Calculated properties

Ti₃TaC₂N₂ (R3̄m), +2.25% biaxial strain parallel to (101̄0) by r²SCAN → computed band gap 0.0 eV
Zn₃CdSe₄ (Cm) by GGA-PBEsol → computed band gap 0.9 eV [measured: Zn3CdSe4 (alloy, F-43m): band gap = 2.46 eV (film, 15 K, photoluminescence)]